First-principles data

DFT (r2SCAN) predicts that Ti<sub>2</sub>O<sub>3</sub> [Immm] has a cell volume per atom of 10 Å³/atom. In the lab, Ti2O3 (R-3c) shows a volume of 10.53 Å³/atom (diffraction).

the study of adsorption in HSE06+D4 (starting from r²SCAN's structures) predicts that the (11-20) surface of wurtzite ZnS [P63mc] has a HSE06-D4 adsorption energy of CO of -0.39 eV.

DFT (PBEsol) predicts that Ta<sub>3</sub>Au<sub>4</sub> [I4/mmm] has a rigidity modulus of 67 GPa and a Young's modulus of 182 GPa.

DFT (r2SCAN) predicts that the (100) surface plane of NiCoTe<sub>4</sub> [P2/m] (slab: large) has an energy of fluorine adsorption with the regularized-restored SCAN (r²SCAN) functional of 0.35 eV.

r²SCAN+rVV10 gives the (001) surface plane of Ba<sub>2</sub>PdO<sub>3</sub> [Immm] a specific surface energy of 0.7 J m-2.

DFT (r2SCAN) predicts that the (0001) surface plane of AlSi<sub>2</sub>S [P-3m1] has an ionisation energy of 4.7 eV.

hybrid DFT (HSE06) predicts that PbHg<sub>10</sub>RuSe<sub>4</sub>S<sub>8</sub> [P1] has a calculated electronic band gap of 1.1 eV.

DFT-LDA gives the (001) surface plane of TiPt<sub>5</sub>Si [P4/mmm] a specific surface energy of 2.1 J m-2.

DFT (PBEsol) gives TaMoB2 [C2/m] a density ρ of 11.66 g/cc, an energy above the lowest-energy combination of other phases of 15 meV/atom and a D(E<sub>F</sub>) of 0.41 per eV per atom.

hybrid DFT (HSE06) predicts that RhTaO4 [Cmm2] has a calculated minimum direct band gap of 1.80 eV and a calculated band-gap energy (incl. SOC) of 1.80 eV.

DFT (r2SCAN) gives Pt2NiAl [P4/mmm] a net spin moment of 0.2 Bohr magnetons per atom.

DFT (r2SCAN) predicts that Ti<sub>4</sub>TaC<sub>4</sub> [I4/m] has a density ρ of 6.78 g/cc, an energy above the lowest-energy combination of other phases of 55 meV/atom, a cohesive energy (E<sub>coh</sub>) of 7.25 eV per atom and a D(E<sub>F</sub>) of 0.43 per eV per atom.

r²SCAN+rVV10 predicts that the (201) surface plane of Ba<sub>2</sub>SrIn<sub>2</sub>Se<sub>6</sub> [C2/m] has a specific surface energy of 0.3 J m-2.

the study of doping limits (r²SCAN, against HSE06's band edges) predicts that MgP<sub>2</sub> [P4<sub>1</sub>2<sub>1</sub>2] has a p-type pinning energy relative to the VBM of 0.04 eV, an E<sub>CBM</sub> − E<sub>pin</sub> for n-type doping of -0.26 eV and a larger of the n-type and p-type doping limits of 0.04 eV.

r²SCAN with the RPA's correction gives a neutral vacant O site (VO) in m-LaNbO<sub>4</sub> a formation energy of a neutral O vacancy including the random phase approximation correction of 6.12 eV.

DFT (r2SCAN) gives Sr<sub>2</sub>Zr<sub>7</sub>O<sub>16</sub> [R-3] a ΔE<sub>f</sub> of -3.7 eV per atom.

DFT (r2SCAN) gives Bi2O3 [P-421c] a hydrogenic donor ionization energy E<sub>D</sub> of 5.9 meV, a donor Bohr radius of 37.8 Å and a static dielectric constant for point-charge screening of 33.0.

r²SCAN+rVV10 predicts that K<sub>33</sub>OF<sub>31</sub> [R3m] has a net spin moment of 0.0 Bohr magnetons per atom.

the study of a defect (r²SCAN+rVV10, against HSE06's band edges) gives N on O's site in Li2NdCuOSeS [Pmmn] a formation energy of the defect with the Fermi level at mid-gap, under growth conditions that favour it of 2.16 eV.

DFT (r2SCAN) predicts that Hf<sub>3</sub>Zn<sub>2</sub>C<sub>2</sub> [R-3m] has a net spin moment of 0.0 Bohr magnetons per atom.

DFT (r2SCAN) predicts that YScO3 [Ibca] has a ΔE<sub>f</sub> of -3.8 eV per atom.

r²SCAN+U gives La<sub>2</sub>MoO<sub>6</sub> [C2/c] a net spin moment of 0.0 Bohr magnetons per atom.

DFT (r2SCAN) predicts that CsDy<sub>2</sub>Ru<sub>6</sub>Ge<sub>4</sub>As<sub>2</sub> [I4/mmm] has a density ρ of 8.31 g/cc, an energy above the lowest-energy combination of other phases of 3 meV/atom and a D(E<sub>F</sub>) of 0.28 per eV per atom.

the study of a defect in HSE06 (with r²SCAN+rVV10's lattice and size correction) gives a Hf atom occupying a Ga lattice site (HfGa) in CuMg<sub>2</sub>GaTe<sub>4</sub> [I-42m] a Hf donor level below the conduction band minimum (HSE06) of 0.30 eV and a HSE06 energy separation between the deepest defect level and the nearest band edge of 0.30 eV.